At the r2SCAN level, pyrite-type SiN2 ((001) plane strained biaxially by +1.2%) shows a cell volume per atom of 7.4 Å3/atom. At the HSE06 level, La2Au3Al4Ge in P-4m2, No. 115 (-3% strain applied along the [100] axis) shows a cell volume per atom of 20.4 Å3/atom. According to vdW-DF-cx, CsNa2SbSe4 in I-42m, No. 121 has a cell volume per atom of 33.0 Å3/atom. According to PET-OMat-S (machine-learned potential), Hf2PdNiSi4 in Pm, No. 6 has a cell volume per atom of 15.7 Å3/atom. According to r²SCAN+D4, Mg4CdZnS6 in P2/m, No. 10 has a cell volume per atom of 17.7 Å3/atom. According to PET-OMat-S (machine-learned potential), Mg4SSe2Te in I-42m, No. 121 has a cell volume per atom of 27.6 Å3/atom. At the r²SCAN+rVV10 level, ZrPt3SSe7 in Cm shows a cell volume per atom of 22.4 Å3/atom. At the LDA level, YPtAu4 in F-43m, No. 216 shows a cell volume per atom of 18.1 Å3/atom. According to r2SCAN, Ag5Au2 in I4/mmm, No. 139 ((100) plane strained biaxially by +2%) has a cell volume per atom of 17.8 Å3/atom. At the PBEsol level, K3TeO3F3 in R3, No. 146 ((0001) plane strained biaxially by +1.5%) shows a cell volume per atom of 17.4 Å3/atom. At the PBE+U level, BaLa2Mn2O7 in Cmcm, No. 63 shows a cell volume per atom of 13.8 Å3/atom. According to PET-OMat-S (machine-learned potential), MnCu2Ga in P4/mmm, No. 123 has a cell volume per atom of 12.3 Å3/atom. At the MACE-MPA-0 (machine-learned potential) level, SrAlB2O6 in R-3, No. 148 (pressure: 6 GPa) (remark: doubtful: it relaxed to a cell whose proportions differ from the given one's by over 8%) shows a cell volume per atom of 10.8 Å3/atom. According to PBEsol, Sc2FeRu3C2P2 in Cm, No. 8 ((100) plane strained biaxially by +0.8%) has a cell volume per atom of 13.1 Å3/atom. According to rVV10, VReSe4 in Cm (at 6 GPa) has a cell volume per atom of 19.1 Å3/atom. According to SevenNet-l3i5 (machine-learned potential), LaTeO in Cmce, No. 64 ((001) plane strained biaxially by +1%) has a cell volume per atom of 24.0 Å3/atom. According to PET-OMat-S (machine-learned potential), Cd7S5SeTe in R3m, No. 160 has a cell volume per atom of 28.0 Å3/atom. At the vdW-DF3-opt1 level, BaPbBr in R-3m, No. 166 shows a cell volume per atom of 36.7 Å3/atom. At the PBEsol level, Ti3AsO2 in P-3m1, No. 164 shows a cell volume per atom of 11.6 Å3/atom. At the HSE06 level, Ag3Te6BrCl2 in P1, No. 1 (pressure: 3 GPa) shows a cell volume per atom of 26.6 Å3/atom. According to PET-OMat-S (machine-learned potential), CoCuAl4O8 in F-43m, No. 216 has a cell volume per atom of 9.7 Å3/atom. According to vdW-DF-cx, Zn4As in Pm-3m, No. 221 has a cell volume per atom of 22.8 Å3/atom. According to r2SCAN, Nb2CoAl3 in Cmmm, No. 65 has a cell volume per atom of 15.3 Å3/atom. At the rev-vdW-DF2 level, beta-cristobalite SiO2 in I-42d shows a cell volume per atom of 14.4 Å3/atom. Measurements on SiO2 (P3221) find a volume of 12.56 Å³/atom (diffraction).